Simulation summary

| Crystal | Space group | System | experiment | Theory | Remark | Result |
|---|---|---|---|---|---|---|
| B<sub>2</sub>GeMgO<sub>6</sub> | R-3 | - | - | hybrid DFT (HSE06) | - | unit cell dimension a 4.568 Å; unit cell dimension c 14.45 Å |
| Ti11PbAu4 | Cc | middle pair | - | DFT-PBEsol | doubtful | binding energy E<sub>b</sub> of the defect pair (negative for attraction) 0.025 eV |
| T′-La-438 | - | - | a = 3.963, c = 26.037 Å (15 K, neutron powder diffraction) | DFT (r2SCAN) | - | unit cell dimension a 3.949 Å; unit cell dimension c 26.23 Å |
| Co<sub>3</sub>PdNi intermetallic | Cmcm | - | - | DFT (r2SCAN) | doubtful: it includes the strain energy of another functional's geometry | formation energy from the elements 0.0 eV/atom |
| Sr<sub>2</sub>MgPt<sub>2</sub>Sn<sub>3</sub> intermetallic | Cm | - | - | HSE12s | - | electronic density of states near the Fermi level (within about 0.4 eV) 0.330 states/eV per atom |
| La2S3 | C2/m | - | La2S3 (phase not stated): band gap 2.8 eV | hybrid DFT (HSE06) | - | calculated largest gap near E<sub>F</sub> 2.991 eV; calculated gap between the highest occupied and lowest unoccupied levels 2.991 eV |
| WRh<sub>5</sub> intermetallic | Amm2 | (010)-oriented surface, 4.1 Å thick film | - | hybrid DFT (HSE06) | - | electronic density of states near the Fermi level (within about 0.2 eV) 0.747 states/eV per atom |
| MnIr<sub>2</sub>Al<sub>4</sub> intermetallic | - | film, in (0001) orientation,, approximately 13 Å thick, indexed in the unit cell of the ordered structure | - | HSE03 | - | total magnetic moment per atom 0.5 μ_B/atom |
| AgCu<sub>2</sub> intermetallic | P3<sub>1</sub>12 | (11-20)-oriented surface, 8.4 Å thick film | - | hybrid DFT (HSE06) | - | work function φ 4.2 eV |
| SrBeSbH | P3m1 | - | - | DSH | - | calculated largest gap near E<sub>F</sub> 2.088 eV; calculated gap between the highest occupied and lowest unoccupied levels 2.088 eV |
| awaruite (FeNi<sub>3</sub>) | - | Mg-for-Ni substitution, 1 out of 24 | - | DFT-PBEsol | - | electronic density of states near the Fermi level (within about 0.4 eV) 0.871 states/eV per atom; degree of spin polarisation around E<sub>F</sub> -60.28 %; largest local spin magnetic moment μ<sub>spin</sub> 2.885 μ_B |
| Pt6Cu3NiAl6 | I4mm | - | - | DFT (r2SCAN) | - | electronic density of states near the Fermi level (within about 0.4 eV) 0.352 states/eV per atom; Pt<sub>3</sub>Cu<sub>2</sub>Al<sub>3</sub>–Pt<sub>3</sub>Ni<sub>2</sub>Al<sub>3</sub> mixing energy (P4mm endmembers as reference) -17.05 meV/atom |
| As<sub>2</sub>La<sub>4</sub>SbTe | P2/m | neutral missing La atom (next to 3 As, 1 Sb and 2 Te), 32-atom host supercell | - | DFT-PBEsol | - | electronic density of states near the Fermi level (within about 0.4 eV) 0.203 states/eV per atom |
| CGeSi<sub>2</sub> | Fmm2 | (100)-oriented surface, 3.5 Å thick film | - | hybrid DFT (HSE06) | - | calculated electronic band gap 0.7 eV |
| AsGa<sub>2</sub>P | P1 | Al-for-Ga substitution (site 3 of 4), +2% biaxial strain in the (010) plane (cubic {110}), 1 in 16 substituted | - | DFT-PBEsol | - | unit cell dimension a 3.884 Å; b 6.909 Å; unit cell dimension c 6.930 Å; mean dopant–neighbour distance over the 4 closest atoms 2.434 Å; atomic volume change ΔΩ/Ω<sub>0</sub> 0.043 % |
| As<sub>3</sub>CuGe<sub>2</sub> | Imm2 | (010)-oriented surface, 17.7 Å thick film | - | PET-OMAD-S (machine-learned potential) | - | surface formation energy 0.7 J/m^2 |
| Ba5Ga2Sb | Fmmm | K substituting for Ba (4-fold site), 1 in 20 | - | SOGGA | - | electronic density of states near the Fermi level (within about 0.4 eV) 0.964 states/eV per atom |
| AsLa<sub>5</sub>P<sub>4</sub> | Immm | (010)-oriented surface, 12.0 Å thick film | - | HISS+SOC | doubtful: this k-mesh is coarse for a metal | ionization potential 4.0 eV |
| Hf<sub>2</sub>Ni<sub>3</sub>CuAl<sub>2</sub> intermetallic | P3m1 | (11-20)-oriented surface, 6.1 Å thick film | - | DFT (LDA) | - | calculated electronic band gap 0.0 eV |
| Ag8Sn | I4/mmm | (001) surface, 8.1 Å film | - | DFT-PBEsol | - | surface formation energy 1.0 J/m^2 |
| S<sub>2</sub>SbTe<sub>3</sub>Y<sub>6</sub> | C2/m | - | - | PET-MAD-S 1.6 (machine-learned potential) | - | arithmetic mean of the Voigt and Reuss shear moduli 34.94 GPa; Young's modulus E in the Hill approximation 89.00 GPa; polycrystalline Poisson's ratio ν (Hill average) 0.274; longitudinal wave velocity of the polycrystalline aggregate 4.421 km/s; polycrystalline shear wave velocity 2.467 km/s; Debye temperature from elastic wave velocities 274.1 K |
| In<sub>6</sub>AlP<sub>7</sub> (indium aluminum phosphide) | R3m | Pb-for-In substitution (site 2 of 6), 1 out of 18 | - | r²SCAN+rVV10 | - | calculated largest gap near E<sub>F</sub> 0.656 eV; calculated gap between the highest occupied and lowest unoccupied levels 0.000 eV |
| RuNiGe4 | I4/mcm | - | - | DFT (r2SCAN) | - | formation energy from the elements -0.1 eV/atom |
| Cd3Hg2Se5 | Cm | In substituting for Cd (site 2 of 2), 1 in 9 | - | hybrid DFT (HSE06) | doubtful: it includes the strain energy of another functional's geometry | energy of substitution 0.7 eV |
| bismuth oxyselenide | C2/c | (001)-oriented surface, 8.6 Å thick film | - | DFT (LDA) | - | EA 4.3 eV |
| Pd<sub>4</sub>Ag intermetallic | Immm | (001)-oriented surface, 20.8 Å thick film | - | HISS | - | work function φ 5.1 eV |
| PtAu<sub>4</sub>Ag intermetallic | Cmc2<sub>1</sub> | - | - | EAM (force field) | without LO-TO splitting | highest optical phonon frequency at Γ 159 cm^-1 |
| Zr<sub>2</sub>InSn intermetallic | P4/mmm | Tl-for-In substitution, 1 out of 8 | - | DFT (LDA) | doubtful: it includes the strain energy of another functional's geometry | energy of substitution 0.4 eV |
| K2RuBr6 | Fm-3m | - | - | DFT (r2SCAN) | - | unit cell dimension a 10.33 Å |
| AlB<sub>2</sub>GaN<sub>4</sub> | P3m1 | Pb-for-Ga substitution (site 2 of 2), x_Pb = 12.5% | - | DFT (LDA) | - | calculated largest gap near E<sub>F</sub> 0.978 eV; calculated gap between the highest occupied and lowest unoccupied levels 0.000 eV |
| La3MnGa3Ge2 | P-62m | - | - | hybrid DFT (HSE06) | not the ground state | electronic density of states near the Fermi level (within about 0.2 eV) 0.338 states/eV per atom; degree of spin polarisation around E<sub>F</sub> 10.86 %; largest local spin magnetic moment μ<sub>spin</sub> 4.080 μ_B |
| TiRhAs (titanium rhodium arsenide) | P31m | neutral missing As atom (next to 6 Rh and 3 Ti), supercell size: 27 atoms, reference: pure elements | - | r²SCAN+SOC | - | formation energy 1.8 eV |